r2SCAN run on Ni12In4N3 (Im-3m, cubic) finished: bulk modulus = 184 GPa
r2SCAN+rVV10 run on La3Cu3Sb4 (I-43d, cubic) finished: bulk modulus = 77 GPa
r2SCAN run on Hf3Mo2Si4 (P2_12_12_1, orthorhombic) finished: bulk modulus = 185 GPa
r2SCAN run on Li5Ta6Se12 (P-31m, trigonal) finished: bulk modulus = 68 GPa
r2SCAN+rVV10 run on CdSn4Te5 (Immm, orthorhombic) finished: bulk modulus = 48 GPa
r2SCAN run on pyrochlore Lu2Ti2O7 (Fd-3m, cubic) finished: bulk modulus = 211 GPa
r2SCAN run on 211 MAX phase Zr2AlC finished: bulk modulus = 132 GPa
r2SCAN run on Ge2NbN4 (P6_3/mmc, hexagonal) finished: bulk modulus = 102 GPa
r2SCAN run on K2Au3Te3 (R32, rhombohedral) finished: bulk modulus = 28 GPa
r2SCAN run on Sc6Al4N3 (P4/mmm) finished: bulk modulus = 111 GPa
r2SCAN+U run on Ni2Te3O8 (C2/c, monoclinic) finished: bulk modulus = 57 GPa
r2SCAN+rVV10 run on Na2SiAs2 (Ibam, orthorhombic) finished: bulk modulus = 31 GPa
r2SCAN+rVV10 run on AuRhS2 (P63/mmc) finished: bulk modulus = 121 GPa
r2SCAN run on ZnTa2O6 (R3, rhombohedral) finished: bulk modulus = 157 GPa
r2SCAN+rVV10 run on BeAu2O4 (I4_1/a, tetragonal) finished: bulk modulus = 163 GPa
r2SCAN run on B5C2N5 (Cm, monoclinic) finished: bulk modulus = 132 GPa
r2SCAN run on ordered BaHf0.5Zr0.5N2 (I-4, tetragonal) finished: bulk modulus = 88 GPa
r2SCAN run on Fe2Ni7 (P-31m) finished: bulk modulus = 207 GPa
r2SCAN run on CsNb4O10 (C2/m, monoclinic) finished: bulk modulus = 35 GPa
r2SCAN+rVV10 run on Sb2Te3 (P-3c1, trigonal) finished: bulk modulus = 26 GPa [expt.: Sb2Te3 (R-3m): bulk modulus 30.2 GPa (powder, high-pressure X-ray diffraction)]
r2SCAN run on Sc3Te4 (I-43m) finished: bulk modulus = 45 GPa
r2SCAN run on Al4O2(BO4)(BO3) (Cmc2_1, orthorhombic) finished: bulk modulus = 172 GPa
r2SCAN run on Zr3Pd3Sb4 (I-43d, cubic) finished: bulk modulus = 123 GPa
r2SCAN+U run on Y11PdW12O48 (Pm, monoclinic) finished: bulk modulus = 183 GPa